Calculated properties

With HISS, we obtain for a TiNb10(001) slab (#12) (6.2 Å thick) (remark: doubtful: it includes the strain energy of another functional's geometry) a surface energy of 2.71 J/m2.
With HSE06 hybrid DFT, we obtain for a Hf2CoAu(010) slab (#11) (8.3 Å thick) a density of states within about 0.2 eV of the Fermi level of 0.544 states/eV per atom.
Calculations on a neutral Rb-site vacancy (VRb) (site 2 of 2) in ordered Rb0.8K0.2H (#166) (40-site supercell) with HSE06 hybrid DFT yield a theoretical widest gap near the Fermi level of 3.832 eV, a theoretical gap between filled and empty levels of 0.000 eV, a net spin moment of the cell of 1 μB and a largest spin moment on one atom of 0.138 μB.
Calculations on Rh3Zn2Sb (#164) with WC yield a density of states within about 0.2 eV of the Fermi level of 0.553 states/eV per atom.
With DFT (PBEsol), we obtain for BiNbO4 (#88) a volume of 13.2 Å³/atom. In the lab, BiNbO4 (P-1) shows a volume of 13.55 Å³/atom (diffraction).
With r2SCAN+rVV10+SOC, we obtain for an IrPt3Sb8(0001) slab (#148) (7.5 Å thick) (remark: doubtful: it includes the strain energy of another functional's geometry) a surface energy of 1.36 J/m2.
Calculations on Sc4InSnC2 (P-6m2) with DFT-LDA yield a density of states within about 0.4 eV of the Fermi level of 0.494 states/eV per atom.
With r2SCAN meta-GGA, we obtain for substitutional P on the Te site (PTe) (site 1 of 2) in Sc4AsTe3 (#139) (substituted fraction x = 1/12) a lattice constant a of 5.743 Å, a lattice constant c of 11.58 Å, a mean distance from the doped site to its 6 nearest neighbours of 2.718 Å and a change in volume per atom of -2.134 %.
Calculations on Zr3FeN (#63) with PET-OMat-S (machine-learned potential) yield a shear modulus (Hill average) of 64.64 GPa, a Young's modulus (Hill average) of 169.2 GPa, a Poisson's ratio (Hill average) of 0.309, a longitudinal speed of sound in a polycrystal of 5.750 km/s, a transverse speed of sound in a polycrystal of 3.025 km/s and an elastic Debye temperature of 398.4 K.
Calculations on a CrB-type MnB(001) slab (4.4 Å thick) with PBEsol+DMFT yield a largest lasting moment of a d shell in the paramagnet of 2.853 μB and a largest instantaneous moment of a d shell of 3.176 μB.
With DFT (PBEsol), we obtain for a neutral Zn antisite on the Co site (ZnCo) (site 1 of 2) in YCo2Zn (#160) (32-atom cell, chemical potentials of the pure elements) a formation energy of -0.09 eV.
Calculations on HfMoZr4N6 (#6) with HSE06 hybrid DFT yield a bulk modulus of 279 GPa.
With DFT-LDA, we obtain for a SrCa2Ga2(100) slab (#139) (14.5 Å thick) a work function of 2.90 eV.
Calculations on substitutional Fe on the Co site (FeCo) in CoNi3Al4 (#123) (substituted fraction x = 1/8) with MACE-MPA-0 (machine-learned potential) yield a substitution energy of 0.34 eV.
Calculations on an isolated sheet of In2S3 (#55) (thickness 1 layer) with r2SCAN+D3(BJ) yield a cleavage energy of 0.35 J/m2.
Calculations on CaRhIrSn2 (#129) with MACE-MPA-0 (machine-learned potential) yield a lowest optical phonon at the zone centre (negative if imaginary) of 28.78 cm⁻¹.